Calculated properties

## trigonal ordered Hg0.25Zn0.75S0.5Se0.5 (No. 156)
PBEsol results
average volume per atom: 22.3 Å³/atom

## hexagonal Ta2CN (No. 187), -1.2% [0001] uniaxial strain
PBE results
average volume per atom: 11.2 Å³/atom

## orthorhombic In3Sn (No. 65), under biaxial strain of -0.75% in the (010) plane
r2SCAN results
average volume per atom: 26.4 Å³/atom

## tetragonal ordered Cd0.8Hg0.2S (No. 119)
Stillinger-Weber (force field) results
average volume per atom: 24.9 Å³/atom

## Ga3NAs2 (P3m1), -0.5% uniaxial strain along [0001]
MACE-MPA-0 (machine-learned potential) results
average volume per atom: 19.5 Å³/atom

## orthorhombic TeMoO6 (No. 25)
PET-MAD-S 1.6 (machine-learned potential) results
average volume per atom: 13.7 Å³/atom

## monoclinic Ti8Al4CN3 (No. 10), under biaxial strain of +1% in the (001) plane
PBE results
average volume per atom: 13.6 Å³/atom

## rutile TiO2 (P42/mnm)
PBEsol results
average volume per atom: 10.4 Å³/atom
lab value: volume 10.41 Å³/atom (diffraction)